According to HSE06, Al3PAs2 (I-4m2) has an atomic volume of 22.0 Å³/atom.
At the SevenNet-l3i5+D3(BJ) (machine-learned potential) level, CdZn2Te3 (Cc) shows an atomic volume of 30.3 Å³/atom.
At the vdW-DF-cx level, Cs2SeS2 (Cmc21) shows an atomic volume of 33.2 Å³/atom.
At the r2SCAN level, magnesium selenide (P42/mnm) shows an atomic volume of 27.3 Å³/atom.
According to r2SCAN, HfTi2O (Cmmm) has an atomic volume of 14.5 Å³/atom.
Experimentally, NaInS2 (R-3m) has a volume of 20.76 Å³/atom (diffraction). According to PBEsol, NaInS2 (R3m) has an atomic volume of 21.1 Å³/atom.
At the PET-OMAD-S+D3(BJ) (machine-learned potential) level, Zn3AsClI2 (Pm) shows an atomic volume of 26.7 Å³/atom.
According to r2SCAN, CsZnBiF6 (P312) (-0.5% biaxial strain in the (10-10) plane) has an atomic volume of 20.9 Å³/atom.
Measurements on VPt (P4/mmm) find a volume of 14.08 Å³/atom (diffraction). At the PBEsol level, VPt (P4/nmm) shows an atomic volume of 14.2 Å³/atom.
At the HSE06 level, HfGeS2 (R-3m) shows an atomic volume of 22.2 Å³/atom.
According to HSE06, InAl2B2As5 (Imm2) has an atomic volume of 19.6 Å³/atom.
At the HSE06 level, HfNb2Mo3 (Amm2) shows an atomic volume of 17.1 Å³/atom.
At the optB86b-vdW level, Zn2GeSiN4 (I-42m) shows an atomic volume of 10.9 Å³/atom.
When unstrained ZnIn2S4 (R3m) is measured, the volume is 22.65 Å³/atom (diffraction). At the rVV10 level, rhombohedral ZnIn2S4 (R3m) (+0.5% biaxial strain in the (0001) plane) shows an atomic volume of 23.9 Å³/atom.
At the PBEsol level, NaLi2AgI4 (I-42m) shows an atomic volume of 34.9 Å³/atom.
According to vdW-DF3-opt2, Sc2Ru4BCSi2 (Amm2) has an atomic volume of 13.2 Å³/atom.
According to HSE06, Hf5Cd (P4/mmm) (-1% uniaxial strain along [100]) has an atomic volume of 22.4 Å³/atom.
At the r²SCAN+rVV10 level, SrNiAuGa (R3m) shows an atomic volume of 21.2 Å³/atom.
According to PBEsol, SrCaTe2 (P4/mmm) has an atomic volume of 33.7 Å³/atom.
At the vdW-DF2 level, Mg4GeSe5 (I4/m) shows an atomic volume of 22.9 Å³/atom.
According to PBEsol, VTaNb (P3m1) has an atomic volume of 16.2 Å³/atom.
At the PET-MAD-S 1.6 (machine-learned potential) level, IrAuIn2 (Fm-3m) shows an atomic volume of 17.8 Å³/atom.
According to PET-MAD-S 1.6 (machine-learned potential), Ag8SF6 (R-3) (+1% biaxial strain in the (10-10) plane) has an atomic volume of 16.1 Å³/atom.
At the rev-vdW-DF2 level, vanadium digermanide (I4/mmm) shows an atomic volume of 14.6 Å³/atom.
According to LDA, Sc2YAl2N5 (R3m) has an atomic volume of 10.4 Å³/atom.
Experimentally, Ta2O5 (Pmmm) has a volume of 12.73 Å³/atom (diffraction). According to r²SCAN+D3(BJ), tantalum pentoxide (C2/m) has an atomic volume of 13.8 Å³/atom.
According to r2SCAN, HgZn5S3Se3 (P3m1) has an atomic volume of 22.2 Å³/atom.
According to PBEsol, InAl3P2SbAs (Amm2) (at 1.5 GPa) has an atomic volume of 23.7 Å³/atom.
According to r²SCAN+D3(BJ), In2SSeTe (P21/m) has an atomic volume of 26.9 Å³/atom.
According to optPBE-vdW, NiCu4 (I4/m) (+1.2% biaxial strain in the (001) plane) has an atomic volume of 11.9 Å³/atom.
At the HSE06 level, VTa2B2 (P4/mbm) shows an atomic volume of 11.6 Å³/atom.
At the PBEsol+D3(BJ) level, CsAlC2S5O (P1) shows an atomic volume of 20.6 Å³/atom.